Calculations on η-carbide W3Mn3C with r2SCAN yield a formation energy of 0.01 eV per atom. Calculations on ScGeTe4 (Cmc21) with r²SCAN+rVV10 yield a formation energy of -0.57 eV per atom. Calculations on Cr8Ru (I4/mmm) with r2SCAN yield a formation energy of 0.05 eV per atom. With r2SCAN, we obtain for PtZn2Ga (P63/mmc) a formation energy of -0.47 eV per atom. With r2SCAN, we obtain for Sr3BiN (Pm-3m) a formation energy of -1.07 eV per atom. Calculations on ThOs2SiC (Cmcm) with r2SCAN yield a formation energy of -0.58 eV per atom. Calculations on V6GeSi (Pm-3) with PBEsol yield a formation energy of -0.45 eV per atom. Calculations on Rh18Zn10SnB8 (P4/mbm) with r2SCAN yield a formation energy of -0.47 eV per atom. Calculations on CsNdO2 (P63/mmc) with r2SCAN yield a formation energy of -2.75 eV per atom. With r2SCAN, we obtain for Mn3Al2Ge (Cmmm) a formation energy of -0.25 eV per atom. With HSE06, we obtain for HoSc(BO3)2 (R-3) a formation energy of -3.21 eV per atom. Calculations on Sr2CaWO6 (I4/m) with HSE06 yield a formation energy of -2.82 eV per atom. With r²SCAN+rVV10, we obtain for TlY3Te2 (Immm) a formation energy of -1.26 eV per atom. Calculations on NdGaGe2O7 (P21/c) with r²SCAN+rVV10 yield a formation energy of -2.42 eV per atom. Calculations on Ca2MgO3 (P-3m1) with PBE0 yield a formation energy of -2.87 eV per atom. Calculations on Bi15ScNb16O64 (P1) with r2SCAN yield a formation energy of -2.35 eV per atom. With r²SCAN+rVV10, we obtain for Cd2MnTe3 (P3m1) a formation energy of -0.52 eV per atom. Calculations on La3Ni2Cu3 (Cmcm) with r2SCAN yield a formation energy of -0.22 eV per atom. Calculations on lithium disilicate (Ccc2) with r2SCAN yield a formation energy of -2.83 eV per atom. In the lab, it shows a formation enthalpy of -2560 kJ/mol (powder, 298.15 K, hydrofluoric acid solution calorimetry). With r2SCAN, we obtain for K6Si2O7 (P21/c) a formation energy of -2.37 eV per atom. Calculations on ZrTi2Bi (Cmcm) with r2SCAN yield a formation energy of -0.32 eV per atom. Calculations on CsAsBr4 (C2/m) with r²SCAN+rVV10 yield a formation energy of -1.03 eV per atom. With r2SCAN, we obtain for Zr3H (P6322) (no spin) a formation energy of -0.12 eV per atom. With r²SCAN+rVV10, we obtain for CaGeSe2 (P21/c) a formation energy of -1.26 eV per atom. With r²SCAN+rVV10, we obtain for Sc2SeS2 (Fddd) a formation energy of -2.13 eV per atom. With r²SCANh, we obtain for Ga16Al16As31P (Fmm2) a formation energy of -0.57 eV per atom. With r²SCAN+rVV10, we obtain for RbNaHg4 (P6/mmm) a formation energy of -0.27 eV per atom. With r2SCAN, we obtain for Heusler LiNi2Ge (Fm-3m) a formation energy of -0.32 eV per atom. Calculations on Bi2AsS2 (C2/m) with r²SCAN+rVV10 yield a formation energy of -0.30 eV per atom. With r²SCAN+U, we obtain for Rb2MnF6 (P63mc) a formation energy of -2.94 eV per atom. With MS2, we obtain for Sc17Ru9Hg9 (P4mm) a formation energy of -0.54 eV per atom. With r2SCAN, we obtain for NaLiBeF4 (Pnma) a formation energy of -3.29 eV per atom.